With r²SCAN+rVV10, we obtain for orthorhombic CuMgInTe3 (space group C222_1, orthorhombic) a volume of 31.0 Å³ per atom.
With r²SCAN+rVV10, we obtain for alpha-GaPO4 (space group P3_121, trigonal) a volume of 12.5 Å³ per atom. In the lab, it shows a volume of 12.74 Å³/atom (293 K, diffraction).
With DFT-r2SCAN, we obtain for orthorhombic Ag5Al4 (space group Cmcm, orthorhombic) a volume of 16.4 Å³ per atom.
Calculations on CoSc8Al7F48 (space group R-3) with DFT-r2SCAN yield a volume of 13.0 Å³ per atom.
With DFT-r2SCAN, we obtain for AgInSnS4 (space group Imma) a volume of 22.6 Å³ per atom.
With HSEsol, we obtain for rock-salt CaTe (space group Fm-3m, cubic) a volume of 31.5 Å³ per atom. Experiment gives CaTe (Fm-3m) a volume of 31.93 Å³/atom (diffraction).
Calculations on trigonal Ti6B (space group P-31c, trigonal) (NM calculation) with DFT-r2SCAN yield a volume of 16.3 Å³ per atom.
With r²SCAN+U, we obtain for cubic ZnCoAl4O8 (space group F-43m, cubic) a volume of 9.5 Å³ per atom.
Calculations on NaCl-type TiB with DFT-r2SCAN yield a volume of 11.6 Å³ per atom. In experiments on TiB (Pnma), the volume is 10.67 Å³/atom (diffraction).
With r²SCAN+U, we obtain for double perovskite CaMnTi2O6 (space group P4_2mc, tetragonal) a volume of 10.8 Å³ per atom.
With DFT-r2SCAN, we obtain for cubic Tb16PdP15 (space group Im-3m, cubic) a volume of 23.1 Å³ per atom.
With r²SCAN+rVV10, we obtain for cubic CsSrH3 (space group Pm-3m, cubic) a volume of 22.5 Å³ per atom.
With DFT-r2SCAN, we obtain for tetragonal Mn3Ga2Al2 (space group I4/mmm, tetragonal) a volume of 14.3 Å³ per atom.
Calculations on monoclinic Zr2CuAs (space group P2_1/m, monoclinic) with DFT-r2SCAN yield a volume of 18.0 Å³ per atom.
With r²SCAN+rVV10, we obtain for rhombohedral CaHgO2 (space group R-3m, rhombohedral) a volume of 17.0 Å³ per atom.
Calculations on rhombohedral K5CuSb2 (space group R-3m, rhombohedral) with r²SCAN+rVV10 yield a volume of 34.9 Å³ per atom.
With r²SCAN+U, we obtain for tetragonal Sr7Cu8RhO16 (space group I4/mmm, tetragonal) a volume of 12.9 Å³ per atom.
Calculations on orthorhombic ErCrO3 (space group Pnma, orthorhombic) with r²SCAN+U+rVV10 yield a volume of 10.6 Å³ per atom. Experimentally, ErCrO3 (Pnma) has a volume of 10.83 Å³/atom (diffraction).
Calculations on orthorhombic Ca7Ga3N2 (space group Cmmm, orthorhombic) with DFT-r2SCAN yield a volume of 23.1 Å³ per atom.
Calculations on orthorhombic TcAl6 (space group Cmcm, orthorhombic) with DFT-r2SCAN yield a volume of 15.8 Å³ per atom.
With DFT-r2SCAN, we obtain for BiSb2Te3 (space group P-3m1) a volume of 34.4 Å³ per atom.
With DFT-r2SCAN, we obtain for orthorhombic Ac2Ni2Hg (space group Cmmm, orthorhombic) a volume of 25.2 Å³ per atom.
With HSEsol, we obtain for KAg7Ga8Te8S8 (space group P1) a volume of 25.5 Å³ per atom.
With r²SCAN+rVV10, we obtain for triclinic VSe5 (space group P-1, triclinic) a volume of 24.6 Å³ per atom.
Calculations on LaPd3Si2 (space group C2/m) with DFT-r2SCAN yield a volume of 17.7 Å³ per atom.
With DFT-r2SCAN, we obtain for Sc8ZrN6 (space group C2/m) a volume of 14.1 Å³ per atom.
Calculations on Li2BaSi (space group Pmmn) with r²SCAN+rVV10 yield a volume of 24.4 Å³ per atom. As measured, it has a volume of 25.00 Å³/atom (diffraction).
Calculations on La6Rh3Au (space group Amm2) with DFT-r2SCAN yield a volume of 26.9 Å³ per atom.
With DFT-r2SCAN, we obtain for tetragonal Y2SiSe (space group I4_1/amd, tetragonal) a volume of 24.7 Å³ per atom.
With r²SCAN+rVV10, we obtain for rhombohedral Sc2GeSe (space group R-3m, rhombohedral) a volume of 20.7 Å³ per atom.
With r²SCAN+rVV10, we obtain for monoclinic Li7Ba2 (space group C2/m, monoclinic) (NM calculation) a volume of 31.3 Å³ per atom.
Calculations on CsCl-type PdAl with DFT-PBEsol yield a volume of 14.1 Å³ per atom.